First-principles data

With HSE06, we obtain for Bi4(P2Se6)3 [P21/c] a theoretical lowest direct bandgap of 1.94 eV.

With r²SCANh, we obtain for 1:2 ordered perovskite Ta₂MgBa₃O₉ a theoretical lowest direct bandgap of 4.91 eV, a theoretical band gap including spin-orbit coupling of 4.66 eV, a ρ_calc of 7.66 g/cm³ and an E_hull (compound itself excluded from the hull) of -70 meV per atom. As measured, it has a density of 7.636 g/cm³ (1:2 ordered hexagonal perovskite, theoretical density from lattice parameters).

Calculations on CdGeO₃ ilmenite with HSE06+D3 yield a theoretical lowest direct bandgap of 3.71 eV, a ρ_calc of 7.00 g/cm³ and an E_hull (compound itself excluded from the hull) of 5 meV per atom. In experiments on CdGeO3 (diopside type, C2/c), the density is 5.7 g/cm³ (direct density measurement).

With HSE06, we obtain for Mg2CdSe3 [Cc] a theoretical lowest direct bandgap of 2.84 eV.

With HSE06, we obtain for Ca₂P₂Se₆ [P2₁/c] a theoretical lowest direct bandgap of 3.21 eV.

Calculations on thortveitite-type Sc₂Ge₂O₇ with r²SCAN0 yield a theoretical lowest direct bandgap of 7.69 eV, a theoretical band gap including spin-orbit coupling of 7.67 eV, a ρ_calc of 4.27 g/cm³ and an E_hull (compound itself excluded from the hull) of -3 meV per atom.

Calculations on Ba2ZnAs2 [Ibam] with HSE06 yield a theoretical lowest direct bandgap of 1.36 eV, a theoretical band gap including spin-orbit coupling of 1.14 eV, a ρ_calc of 5.29 g/cm³ and an E_hull (compound itself excluded from the hull) of -67 meV per atom.

Calculations on π-ErBO₃ with HSE06 (remark: 4f levels left out) yield a theoretical lowest direct bandgap of 7.45 eV.

With HSE06, we obtain for Ta₃NdO₉ [P2₁/m] (remark: 4f levels left out) a theoretical lowest direct bandgap of 5.03 eV and a theoretical band gap including spin-orbit coupling of 4.79 eV.

With HSE06, we obtain for monoclinic SnLi₂O₃ a theoretical lowest direct bandgap of 5.32 eV, a theoretical band gap including spin-orbit coupling of 5.19 eV, a ρ_calc of 5.04 g/cm³ and an E_hull (compound itself excluded from the hull) of -39 meV per atom. Measurements on it find a density of 4.98 g/cm³ (β, single crystal, X-ray density, X-ray diffraction).

Calculations on Ba2NiWO6 [Fm-3m] with HSE06 yield a theoretical lowest direct bandgap of 4.62 eV. Experiment gives it a band gap of 3.2 eV (powder, UV-visible diffuse reflectance).

Calculations on MgHgTe2 [R3m] with r2SCAN yield a theoretical lowest direct bandgap of 0.60 eV.

Calculations on GaTlSe₂ [I4/mcm] with HSE06 yield a theoretical lowest direct bandgap of 1.03 eV.

With HSE06, we obtain for W₂CuYbO₈ [P2/c] a theoretical lowest direct bandgap of 1.85 eV, a ρ_calc of 8.27 g/cm³ and an E_hull (compound itself excluded from the hull) of 10 meV per atom.

Calculations on AlNa₃P₂ [Ibam] with HSE06 yield a theoretical lowest direct bandgap of 2.34 eV.

Calculations on AlSiSe [R-3m] with HSE06 yield a theoretical lowest direct bandgap of 2.38 eV.

Calculations on Ga₂Sr₂O₅ [Pbca] with r²SCANh yield a theoretical lowest direct bandgap of 4.66 eV, a theoretical band gap including spin-orbit coupling of 4.66 eV, a ρ_calc of 5.11 g/cm³ and an E_hull (compound itself excluded from the hull) of -1 meV per atom.

With HSE06, we obtain for Rb₂TeO₃ [P-3] a theoretical lowest direct bandgap of 4.95 eV.

With HSE06, we obtain for hexagonal GaYO₃ [P6₃cm] a theoretical lowest direct bandgap of 4.73 eV.

Calculations on Cu₂BaO₂ [I4₁/amd] with HSE06 yield a theoretical lowest direct bandgap of 2.60 eV and a theoretical band gap including spin-orbit coupling of 2.57 eV.

Calculations on SrPt(BO3)2 [R-3] with HSE06 yield a theoretical lowest direct bandgap of 4.23 eV.

Calculations on NiVF6 [R-3] with HSE06 yield a theoretical lowest direct bandgap of 3.36 eV.

Calculations on gamma-In₂Se₃ with HSE06 yield a theoretical lowest direct bandgap of 1.96 eV and a theoretical band gap including spin-orbit coupling of 1.86 eV. Experiment gives it a band gap of 1.81 eV (γ).

Calculations on LaKSiSe₄ [P2₁] with HSE06 yield a theoretical lowest direct bandgap of 3.22 eV.